formula & space group & system & method & remark & result & experiment \\
\hline
Na$_{2}$PdBr$_{6}$ & R-3, No. 148 & - & r²SCAN-L & - & directional harmonic mean hole mass ⟨1/m$_{h}$*⟩⁻¹ 0.932 mₑ & - \\
Cu2SnS3 & Cc & - & r2SCAN & doubtful: it includes the strain energy of another functional's geometry & heat of formation -0.43 eV per atom & formation enthalpy = -264 kJ/mol, or -0.456 eV per atom (from its formation enthalpy from sulphides) \\
Fe3CoPdNi & P4mm & - & PBEsol & - & a-axis lattice constant 2.958 angstrom; lattice parameter c 8.092 angstrom; density 9.183 g/cm3; average distance from each atom to its closest neighbor 2.453 angstrom & - \\
SrTl$_{2}$P$_{2}$ & P6$_{3}$/mmc, No. 194 & - & PET-OMAD-S+D3(BJ) (machine-learned potential) & - & heat of formation -0.37 eV per atom & - \\
TaVPd4Ni2 & C222 & - & PET-OMat-S (machine-learned potential) & - & lowest zone-center optical phonon frequency (negative if imaginary) 79.67 cm-1 & - \\
C$_{28}$H$_{24}$N$_{2}$O$_{4}$S$_{4}$ & P-1, No. 2 & at 0.5 GPa & rVV10 & doubtful: the cell isn't fully relaxed & electron effective mass m* 1.98 mₑ & - \\
Ti$_{2}$TaNbNi$_{2}$Si$_{10}$ & I4/mmm, No. 139 & - & r2SCAN & doubtful: it includes the strain energy of another functional's geometry & heat of formation -0.19 eV per atom & - \\
ZrNb$_{3}$WN$_{5}$ & Imm2, No. 44 & - & PET-OMat-S (machine-learned potential) & without LO-TO splitting & highest optical phonon frequency at Γ 598 cm-1 & - \\
AgAs$_{2}$BiSe$_{6}$ & - & freestanding sheet, on the lattice of AgP2BiSe6 & HSE06@PBE & - & calculated minimum direct band gap 1.585 eV & - \\
Ca$_{4}$ZnO$_{5}$ & I4, No. 79 & +1.5% biaxial strain in the (001) plane & rigid-ion Morse (force field) & - & mean atomic volume 13.2 Å^3/atom & - \\
NaLaNi$_{6}$O$_{8}$ & R-3, No. 148 & - & PBE+U & - & a-axis lattice constant 8.142 angstrom; lattice parameter c 9.813 angstrom & - \\
tetragonal GdNbO$_{4}$ & - & -1.2% biaxial strain in the (001) plane & PBEsol & - & ε$_{⊥}$ (normal to the (001) plane) 0.886 % & - \\
Mg$_{2}$SnZnO$_{4}$ & P2/m, No. 10 & - & PBEsol & doubtful & electron effective mass m* 0.65 mₑ & - \\
ZrAu$_{2}$Al & P6$_{3}$/mmc, No. 194 & -0.8% biaxial strain in the (0001) plane & EAM (force field) & - & mean atomic volume 20.1 Å^3/atom & - \\
MgIrLi$_{2}$ & F-43m, No. 216 & - & PET-MAD-S 1.6 (machine-learned potential) & - & lowest zone-center optical phonon frequency (negative if imaginary) 199.5 cm-1 & - \\
Ca$_{8}$Bi$_{3}$PO$_{2}$ & Amm2, No. 38 & - & MACE-MPA-0 (machine-learned potential) & - & B$_{0}$ 45 GPa & - \\